DFT results

Crystal	Symmetry	Case	Method	Remark	Mean atomic volume [Å3/atom]	experiment
corundum-type Ti<sub>2</sub>O<sub>3</sub>	-	+1% uniaxial strain along [0001]	rVV10	-	10.7	unstrained Ti2O3 (R-3c): volume 10.53 Å³/atom (diffraction)
Mg<sub>2</sub>ZnO<sub>3</sub>	#187	-1% biaxial strain in the (0001) plane	DFT-r2SCAN	-	11.0	-
ordered HgSe<sub>0.5</sub>Te<sub>0.5</sub>	#156	-	Stillinger-Weber (force field)	-	30.8	-
Cu	#225	-	optB88-vdW	-	11.7	volume 11.83 Å³/atom (diffraction)
B2 MgAu	Pm-3m	-	DFT-r2SCAN	-	17.4	volume 17.48 Å³/atom (diffraction)
C15 ScAl2	Fd-3m	at 5 GPa	DFT-PBE	-	17.2	-
CoCl<sub>2</sub>	#122	-	DFT-PBE	not the ground state	27.8	CoCl2 (R-3m): volume 21.09 Å³/atom (diffraction)
ZnO	P42/mnm	-	PBE+D3(BJ)	-	12.6	ZnO (P63mc): volume 11.90 Å³/atom (293 K, diffraction)